DFT results

Compound; Space group; System; Method; Remark; Result; measured
C3 Y4; #220; -; DFT-r2SCAN; without LO-TO splitting; highest phonon wavenumber at q = 0 (without LO–TO splitting) 527 cm⁻¹; -
GaSiSb; P-3m1; -; DFT-r2SCAN; -; volume 25.8 Å3/atom; -
Cu1 Sr2 Zn1; #38; -; DFT-HSE06; doubtful: it includes the strain energy of another functional's geometry; ΔHf -0.10 eV per atom; -
H6 Pd1 Pt1; #148; biaxial ε∥ = -0.8%, (10-10) plane; DFT-r2SCAN; -; lowest zone-center optical phonon frequency (negative if imaginary) 126.3 cm⁻¹; -
As2 Ca1 O8 Pt1; #12; biaxial ε∥ = +1%, (001) plane; r2SCAN+SOC; -; volume 13.1 Å3/atom; -
Mg1 Se2 Zn1; #115; under 6 GPa; WC; -; calculated smallest direct gap 2.020 eV; -
α-BaZrP2O8; #12; -; DFT-PBEsol; -; lowest zone-center optical phonon frequency (negative if imaginary) 23.04 cm⁻¹; -
Cd2 Mg1 Te4 Zn1; #8; -; DFT-r2SCAN; -; "shortest Cd nearest-neighbour distance 2.818 Å; maximum first-shell bond length around cadmium 2.854 Å"; -
Mg1 Nb2 O6; #38; -; HISS; -; bulk modulus B0 63 GPa; -
Ba2 Cs1 F5; #139; -; DFT-r2SCAN; -; me* 0.50 m0; -
In1 Mg1 Sc2; #47; -; HSE12s; -; "density of states N(E) averaged over approximately EF ± 0.2 eV 0.540 states/eV per atom; G_VRH 44.93 GPa; modulus of elasticity (Hill average) 108.4 GPa; Poisson's ratio (Voigt–Reuss–Hill average) 0.206; longitudinal sound velocity vl (polycrystalline) 5.400 km s⁻¹; polycrystalline transverse sound velocity 3.285 km s⁻¹"; -
moissanite-6H (SiC); -; -; r2SCAN+D3(BJ); -; volume 10.2 Å3/atom; volume 10.36 Å³/atom (6-layer polytype, diffraction)
orthorhombic NiGe; #62; +3% [010] uniaxial strain; DFT-HSE06; -; volume 13.3 Å3/atom; unstrained NiGe (Pnma): volume 13.40 Å³/atom (diffraction)
dolomite-type BaB2SnO6; -; biaxial ε∥ = -1%, (0001) plane; DFT-r2SCAN; -; out-of-plane strain ε⊥ for the (0001) orientation 1.552 %; -
Ga5Al2As4Sb3; R3m; -; r2SCAN+D4+SOC; -; calculated band-gap energy 0.00 eV; -
Cd1 Pb3 Se4; #12; (010)-plane biaxial strain: -2.25%, cell clamped out of plane; DFT (LDA); -; calculated band-gap energy 0.57 eV; -